1. C$_{16}$H$_{12}$F$_{3}$NO$_{2}$ in P$\bar{1}$, No. 2: HSE06 calculated smallest direct band-gap energy E$_{g}$,dir 2.45 eV, calculated energy gap including spin-orbit interaction 2.45 eV
2. Rb2USnSe4 in P2/m: HSE06 calculated smallest direct band-gap energy E$_{g}$,dir 1.71 eV
3. GdSBr in P21/c: HSE06 calculated smallest direct band-gap energy E$_{g}$,dir 3.59 eV
4. Tl$_{2}$CrUS$_{4}$ in P2/m, No. 10: HSE06 calculated smallest direct band-gap energy E$_{g}$,dir 0.22 eV
5. Ba$_{2}$RuO$_{5}$ in I4mm, No. 107: HSE06 calculated smallest direct band-gap energy E$_{g}$,dir 2.30 eV, calculated energy gap including spin-orbit interaction 1.99 eV
6. KCaBeF$_{5}$ in C2/c, No. 15: HSE06 calculated smallest direct band-gap energy E$_{g}$,dir 9.14 eV, calculated energy gap including spin-orbit interaction 9.10 eV
7. RbHI in C2/m, No. 12: HSE06 calculated smallest direct band-gap energy E$_{g}$,dir 5.26 eV, calculated energy gap including spin-orbit interaction 5.00 eV, calculated minimum vertical band gap in the presence of SOC 5.00 eV
8. VOF2 in P1: HSE06 calculated smallest direct band-gap energy E$_{g}$,dir 2.50 eV
9. NpI2F in R3m: HSE06 calculated smallest direct band-gap energy E$_{g}$,dir 2.92 eV
10. Ni$_{2}$Mn$_{3}$Nb(PO$_{4}$)$_{6}$ in P1, No. 1: r2SCAN+U calculated smallest direct band-gap energy E$_{g}$,dir 1.08 eV
11. Li$_{3}$Ce$_{2}$ScSe$_{6}$ in C2/m, No. 12: r2SCAN calculated smallest direct band-gap energy E$_{g}$,dir 0.72 eV
12. Ca$_{3}$AsP$_{2}$ in P$\bar{6}$2m, No. 189: HSE06 calculated smallest direct band-gap energy E$_{g}$,dir 1.74 eV, calculated energy gap including spin-orbit interaction 0.86 eV
13. Tl$_{3}$MgCd$_{2}$F$_{9}$ in P$\bar{3}$m1, No. 164: HSE06 calculated smallest direct band-gap energy E$_{g}$,dir 5.28 eV, calculated energy gap including spin-orbit interaction 5.07 eV, calculated minimum vertical band gap in the presence of SOC 5.12 eV
14. Li$_{5}$Ce$_{5}$Si$_{4}$N$_{12}$ in P$\bar{4}$b2, No. 117: HSE06 calculated smallest direct band-gap energy E$_{g}$,dir 2.36 eV
15. K$_{3}$La$_{3}$PaS$_{8}$ in R$\bar{3}$m, No. 166: HSE06 calculated smallest direct band-gap energy E$_{g}$,dir 1.80 eV
16. ZnFe$_{3}$O(PO$_{4}$)$_{3}$ in P2$_{1}$/m, No. 11: HSE06 calculated smallest direct band-gap energy E$_{g}$,dir 3.51 eV
17. C10H16BrN3 in Cc: HSE06 calculated smallest direct band-gap energy E$_{g}$,dir 5.59 eV, calculated energy gap including spin-orbit interaction 5.55 eV
18. anatase-type SnO2 in I41/amd: r2SCAN calculated smallest direct band-gap energy E$_{g}$,dir 2.74 eV, calculated energy gap including spin-orbit interaction 2.33 eV; vs expt.: SnO2 (rutile, P42/mnm): band gap = 3.8 eV (powder, UV-vis-NIR diffuse reflectance); SnO2 (tetragonal, P42/mnm): band gap = 3.6 eV
19. In$_{2}$Nb$_{6}$VCl$_{18}$ in R$\bar{3}$, No. 148: r2SCAN+U calculated smallest direct band-gap energy E$_{g}$,dir 0.86 eV
20. Li2LaAlO4 in I-42m: HSE06 calculated smallest direct band-gap energy E$_{g}$,dir 6.69 eV, calculated energy gap including spin-orbit interaction 6.56 eV
21. Tl$_{3}$BiSe$_{4}$ in R$\bar{3}$m, No. 166: HSE06 calculated smallest direct band-gap energy E$_{g}$,dir 0.33 eV, calculated energy gap including spin-orbit interaction 0.09 eV, calculated minimum vertical band gap in the presence of SOC 0.09 eV
22. magnesium zirconate (MgZrO$_{3}$) in R$\bar{3}$, No. 148: HSE06 calculated smallest direct band-gap energy E$_{g}$,dir 6.25 eV, calculated energy gap including spin-orbit interaction 6.23 eV
23. Bi4SnTe7 in P-3m1: HSE06 calculated smallest direct band-gap energy E$_{g}$,dir 0.81 eV, calculated energy gap including spin-orbit interaction 0.00 eV
24. Ba$_{6}$As$_{3}$P in P2$_{1}$/c, No. 14: HSE06 calculated smallest direct band-gap energy E$_{g}$,dir 1.29 eV, calculated energy gap including spin-orbit interaction 1.29 eV
25. LiFeGe$_{2}$O$_{6}$ in C2/c, No. 15: HSE06 calculated smallest direct band-gap energy E$_{g}$,dir 4.19 eV
26. Mn$_{2}$WO$_{5}$ in C2/c, No. 15: HSE06 calculated smallest direct band-gap energy E$_{g}$,dir 2.58 eV, calculated energy gap including spin-orbit interaction 2.51 eV
27. C$_{16}$H$_{15}$AgClN$_{3}$ in P$\bar{1}$, No. 2: r2SCAN+rVV10 calculated smallest direct band-gap energy E$_{g}$,dir 2.63 eV
28. PdGeS$_{3}$ in Cmc2$_{1}$, No. 36: HSE06 calculated smallest direct band-gap energy E$_{g}$,dir 2.15 eV, calculated energy gap including spin-orbit interaction 1.66 eV
29. VSbO$_{5}$ in C2/c, No. 15: HSE06 calculated smallest direct band-gap energy E$_{g}$,dir 3.49 eV, calculated energy gap including spin-orbit interaction 3.49 eV, calculated minimum vertical band gap in the presence of SOC 3.49 eV
30. SeBrCl3 in Cc: r2SCAN+rVV10 calculated smallest direct band-gap energy E$_{g}$,dir 2.67 eV
31. Rb$_{3}$La$_{3}$NpSe$_{8}$ in R$\bar{3}$m, No. 166: HSE06 calculated smallest direct band-gap energy E$_{g}$,dir 2.53 eV
32. K$_{2}$CdI$_{2}$F$_{2}$ in I4/mmm, No. 139: r2SCAN+rVV10 calculated smallest direct band-gap energy E$_{g}$,dir 3.13 eV, calculated energy gap including spin-orbit interaction 2.78 eV